Computed values

In1 Nb1 Pt1 (#62) / DFT (r2SCAN) / volume per atom: 18.7 Å³ per atom
Cu4 Fe1 S5 (#3) / DFT-PBE / max. atomic moment: 2.56 μ_B / Js: 0.00 T / spin polarization ratio at the Fermi energy (absolute value): 0.0 % / energy by which FM order is favored over the best competing order: -38 meV per magnetic atom
Br1 Mo1 S1 (#2) / r²SCAN+rVV10 / total magnetic moment per atom: 0.00 Bohr magnetons per atom
Ni(OH)2 (P-3m1) / DFT (r2SCAN) / max. atomic moment: 1.68 μ_B / Js: 0.00 T / energy by which FM order is favored over the best competing order: -2 meV per magnetic atom [measured: ordered moment 2 μB (beta, brucite type, powder, for Ni, neutron diffraction)]
GdPt4Tl (F-43m) / DFT (r2SCAN) (remark: the magnetic order is undecided) / total magnetic moment per atom: 0.00 Bohr magnetons per atom
Al2 Cd1 Li2 Te5 (#5) / DD-r²SCANH with spin-orbit coupling / calculated energy band gap: 3.28 eV
C1 O1 Ti2 (#141) / DFT (r2SCAN) / E_form: -1.93 eV atom⁻¹
Cr2 Li9 N7 (#1) / DFT (r2SCAN) / calculated energy band gap: 1.58 eV
Mn1 Rh1 Si1 (#62) / DFT (r2SCAN) / shear modulus μ: 77 GPa / Young's modulus: 198 GPa
Au2 Ba1 Sb2 Sr2 (#71) / DFT-PBE / E_form: -0.92 eV atom⁻¹
potassium bromide (#194) / DFT-PBE / volume per atom: 37.9 Å³ per atom [measured: KBr (Fm-3m): volume 35.94 Å³/atom (diffraction)]
F3 K1 Pd1 (#140) / hybrid DFT (HSE06) / volume per atom: 15.5 Å³ per atom
Br1 I4 Ta1 (#59) / r²SCAN+D4 / total magnetic moment per atom: 0.00 Bohr magnetons per atom
Al4 S8 Tc1 Zn1 (#31) / r²SCANh / electronic band gap (r2SCANh hybrid meta-GGA): 1.20 eV / ΔEg (smallest vertical gap minus band gap, r²SCANh): 0.00 eV
aluminum antimonate (#30) / DFT (r2SCAN) / calculated minimum direct band gap: 2.94 eV
Be1 Br1 F1 (#189) / r²SCAN+rVV10 / total magnetic moment per atom: 0.00 Bohr magnetons per atom
PTO (#148) / r²SCAN+rVV10 / ρ_calc: 6.62 g cm⁻³ / energy relative to competing phases: 47 meV per atom / cohesive energy Ec: 5.87 eV atom⁻¹ [measured: PbTiO3 (P4mm): density 7.9 g/cm³ (single crystal)]
1T-LiTiSe2 / DFT (r2SCAN) / ρ_calc: 4.70 g cm⁻³ / energy relative to competing phases: -28 meV per atom / cohesive energy Ec: 4.25 eV atom⁻¹ / density of states at the Fermi level: 0.26 per eV per atom
F8 Pb3 Sr1 (#139) / PBE0 / total magnetic moment per atom: 0.00 Bohr magnetons per atom
double perovskite Ba2YBiO6 / DFT (r2SCAN) / ρ_calc: 6.97 g cm⁻³ / energy relative to competing phases: 7 meV per atom / cohesive energy Ec: 5.42 eV atom⁻¹
ferroferric oxide (#74) / r²SCAN+U+rVV10 / E_form: -1.66 eV atom⁻¹ [measured: Fe3O4 (magnetite, Fd-3m): formation enthalpy -1118 kJ/mol (298 K)]
Ac1 Br5 Cs2 (#11) / r²SCAN+rVV10 / E_form: -2.20 eV atom⁻¹
CaZn2N2 (P-3m1) / r²SCANh / volume per atom: 12.2 Å³ per atom
B1 Be2 Br1 O3 (#5) / r²SCAN+rVV10 / volume per atom: 13.3 Å³ per atom